First-principles data

HSE06@PBE run on ordered GaSe₀.₅S₀.₅ (P3m1, no. 156), two-dimensional structure, number of layers: 1 finished: calculated minimum direct energy gap = 3.285 eV
DFT-PBE run on (101̄0) HfTa₂O₆ surface (P3̄m1, no. 164), 9.4 Å thick film finished: average nearest-neighbor distance = 2.028 Å, film thickness (nucleus to nucleus) = 9.014 Å, min. internuclear distance = 1.914 Å
PET-OMat-S (machine-learned potential) run on (010) In₂GaN₂As surface (Imm2, no. 44), 5.6 Å thick film finished: specific surface energy = 0.87 J/m²
DFT-PBEsol run on γ-germanium nitride (Fd3̄m, no. 227), V(N) (q = 0), 28-atom simulation cell finished: average outward breathing displacement of the defect's nearest neighbours = 0.001 Å, max. displacement of host atoms = 0.144 Å
HSEsol run on HfPtSi (Pnma, no. 62) finished: calculated HOMO-LUMO energy gap ΔEHL = 0.000 eV
SCAN run on (110) ordered Cs₀.₅K₀.₅F surface (P4/mmm, no. 123), 11.7 Å thick film (remark: doubtful: it includes the strain energy of another functional's geometry) finished: specific surface energy = 0.12 J/m²
DFT-PBEsol run on (001) rock-salt barium oxide surface (Fm3̄m, no. 225), 16.8 Å thick film finished: average nearest-neighbor distance = 2.633 Å, film thickness (nucleus to nucleus) = 13.79 Å, min. internuclear distance = 2.581 Å
DFT-PBEsol run on Fe2O3 (R-3c), (10-11) surface, 7.8 Å film finished: net magnetic moment μ = 0.79 μ_B/atom
SevenNet-0 (machine-learned potential) run on BaSe2 (C2/c), (010) surface, 12.0 Å film (remark: doubtful) finished: specific surface energy = 0.46 J/m²
PET-OMAD-S (machine-learned potential) run on rhombohedral silver bismuth selenide (R3̄m, no. 166), Ag(Bi) (q = 0), 28-atom cell, μi = μi(pure element) finished: formation energy = 1.19 eV
DFT-PBEsol run on Ga₂Al₄PAs₅ (Cm, no. 8), As(Al) (q = 0) (site 4 of 4), 36-atom simulation cell finished: calculated largest spacing between adjacent energy levels near the Fermi level = 0.223 eV, calculated HOMO-LUMO energy gap ΔEHL = 0.223 eV
DFT-r2SCAN run on Ga₂InAl₂N₅ (Cm, no. 8) finished: calculated band-gap energy = 2.09 eV
DFT-PBEsol run on Mn₂Fe₅Co (C2/m, no. 12) finished: D(E) averaged from about 0.4 eV below to about 0.4 eV above EF = 1.185 states/eV per atom, spin polarisation in the vicinity of the Fermi level = 34.76 %, maximum local spin moment = 2.241 μ_B, E_mix (ref. MnFe₃ and MnCo₃, both R3̄m) = -4.742 meV atom⁻¹
PBE+D3(BJ) run on SnPt₂SSe₅ (Cm, no. 8) finished: average interlayer spacing = 5.190 Å
revTPSS run on C (R-3m), sheet, 2 layers (remark: doubtful) finished: vacuum work function = 4.18 eV [expt.: C (graphene monolayer, P63/mmc): work function = 4.4 eV (monolayer, UPS)]
BLYP run on Zn₂La (Fd3̄m, no. 227) finished: D(E) averaged from about 0.4 eV below to about 0.4 eV above EF = 0.738 states/eV per atom
DFT-r2SCAN run on Ta₂NbN₃ (P6̄m2, no. 187), S(N) (next to 3 Nb and 3 Ta), site fraction 1/12 (remark: doubtful: it includes the strain energy of another functional's geometry) finished: substitution energy = 2.68 eV
PET-MAD-S 1.6 (machine-learned potential) run on PtNiAl₃ (Cm, no. 8), V(Pt) (q = 0), in-plane strain: -0.5% biaxial, plane: (112̄0), cell size: 30 atoms, μi = μi(pure element) finished: formation energy = 3.15 eV
HSE06@PBE run on hafnium oxide, slab model of the (100) surface, ≈10 Å thick, O → S substitution at the outermost O sites finished: calculated band-gap energy = 2.63 eV
BLYP+D3 run on ordered AlP₀.₆As₀.₄ (I4̄m2, no. 119), Si(Al) (next to 4 As), site fraction 1/25 (remark: doubtful: it includes the strain energy of another functional's geometry) finished: substitution energy = 2.43 eV
AM05 run on nickel (Fm3̄m, no. 225) finished: D(E) averaged from about 0.4 eV below to about 0.4 eV above EF = 1.487 states/eV per atom, spin polarisation in the vicinity of the Fermi level = -69.41 %, maximum local spin moment = 0.684 μ_B [expt.: ordered moment = 0.6 μB (fcc, for Ni, 0 K, neutron diffraction)]
PET-OMat-S (machine-learned potential) run on ordered InP₀.₈Sb₀.₂ (I4̄m2, no. 119) finished: heat of formation = -0.18 eV atom⁻¹
DFT-PBEsol run on ZrVS₈ (P422, no. 89) finished: heat of formation = -0.73 eV atom⁻¹
MACE-MPA-0 (machine-learned potential) run on Cd₅Zn₂S₇ (R3m, no. 160) finished: arithmetic mean of the Voigt and Reuss shear moduli = 17.29 GPa, Young's modulus E in the Hill approximation = 46.83 GPa, second-order elastic constant C11 = 81.48 GPa, second-order elastic constant C12 = 39.35 GPa, second-order elastic constant C13 = 35.84 GPa, second-order elastic constant C33 = 98.53 GPa